Compound, Space group, Case, experiment, Method, Remark, Result
rhombohedral GaAlO3, R3m, "two-dimensional structure, 1 ML", "GaAlO3 (alloy, R-3c): band gap 6.45 eV (film, XPS energy-loss onset)", DFT-HSE06, -, calculated minimum vertical band gap 3.760 eV
trigonal InAuNiSn(11-20) slab, P3m1, t_film = 6.2 Å, -, DFT-PBEsol, "doubtful: the k-mesh, or the interpolation on it, may be too coarse", average DOS within approximately ±0.2 eV of the Fermi level 0.533 states/eV per atom
hexagonal CaCuP, P6_3/mmc, -, -, DFT-PBE, -, volume 18.6 Å³/atom
hexagonal TaPbS2(11-20) slab, P6_3/mmc, t_film = 4.9 Å, -, MACE-MPA-0 (machine-learned potential), -, surface formation energy 0.99 J m⁻²
Cr3S4-type Co3Se4(001) slab, -, t_film = 15.8 Å, -, DFT-PBEsol, -, magnetic moment per atom 0.11 Bohr magnetons per atom
LiTiO2, -, "(001)-oriented film, thickness of about 8 Å, with substitution of the outermost Ti by In", -, optB88-vdW, -, work function Φ 3.93 eV
trigonal ScInGaN3, P3m1, "Ge(Ga) defect, site fraction 1/4", -, DFT-PBE, -, substitutional energy 1.29 eV
trigonal Sc2AlN3(10-10) slab, P-3m1, t_film = 10.8 Å, -, DFT-PBE, -, surface formation energy 2.94 J m⁻²
rhombohedral AgCoO2(11-20) slab, R-3m, t_film = 5.7 Å, -, DFT-PBEsol, -, ionization energy 4.50 eV
monoclinic InGaAlBSb4(010) slab, Cm, t_film = 10.7 Å, -, DFT-PBE, -, ionization energy 4.67 eV
OsSb2, Pnnm, "(100) surface, 8.9 Å film", -, DFT-PBEsol, -, work function Φ 4.61 eV
3R-MoSe2, -, "two-dimensional structure, 5-layer slab", -, DFT (LDA), -, energy of cleavage 0.21 J m⁻²
tetragonal Ca3PbF8, P4/mmm, "Au(Pb) defect, site fraction 1/4", -, HSE03, -, calculated widest gap in the density of states around EF 4.359 eV; calculated highest occupied to lowest unoccupied eigenvalue gap 0.000 eV; total magnetic moment per cell 1 Bohr magnetons; largest single-site spin moment (m_max) 0.651 Bohr magnetons
theta-Al2Cu, I4/mcm, -, -, revPBE, -, average DOS within approximately ±0.4 eV of the Fermi level 0.349 states/eV per atom
orthorhombic Ga2AlAs2Sb, Imm2, -, -, LAK, -, calculated minimum vertical band gap 1.221 eV
rhombohedral Hg4ZnS5(11-20) slab, R3m, t_film = 6.2 Å, -, DFT-PBE, -, mean nearest-neighbour (NN) spacing 2.450 Å; film thickness t from the outermost nuclear positions 4.551 Å; shortest interatomic contact 2.278 Å